Task: estimate the r2SCAN+D3(BJ) result for a sheet of TiSnPtS6 (space group R3) (4 layers).
Answer: mean electron effective mass 0.99 electron masses

Q: What does r2SCAN+D3(BJ) give for Ge replacing Si (GeSi) in tetragonal hafnium rhodium zinc silicide HfRh4Zn2Si (space group P4/mmm, #123) (on 1 of 4 sublattice sites)?
A: The substitution energy is 0.70 eV.

Task: estimate the r2SCAN result for Mn substituting for Mo (site 1 of 2) in Mo2GaC (space group R3m) (25% Mn).
Answer: density of states within about 0.4 eV of the Fermi level 0.451 states/eV per atom, spin polarisation near the Fermi level -14.57 %, net spin moment of the cell 2.067 μB and largest spin moment on one atom 2.386 μB

Q: What does LDA give for a two-dimensional structure of monoclinic W2S3Se (space group Pc, #7) (thickness of 2 layers) (remark: doubtful)?
A: The ionization potential is 4.80 eV.

Experimentally, MgMoO4 (C2/m) has a band gap of 4.97 eV (single crystal, optical absorption edge).
Q: What does DD-r2SCANH give for beta-MgMoO4?
A: The computed widest gap near the Fermi level is 6.799 eV and the computed gap between filled and empty levels is 6.799 eV.

Q: What does MACE-MPA-0 (machine-learned potential) give for a neutral missing Ba atom (VBa) (11-fold site) in orthorhombic Ba2SiS4 (space group Ama2, #40) (pure-element reservoirs, 28-atom supercell)?
A: The formation energy is 4.86 eV.

Q: What does HSE06+D3 give for monoclinic AlGa3Te3S (space group Cm, #8)?
A: The computed band gap is 1.48 eV.

Task: estimate the PBEsol+DMFT result for orthorhombic Mo-Co compound MoCo2 (space group Cmcm, #63).
Answer: largest lasting moment of a d shell in the paramagnet 0.266 μB, largest instantaneous moment of a d shell 1.758 μB and mass enhancement of the quasiparticles 1.481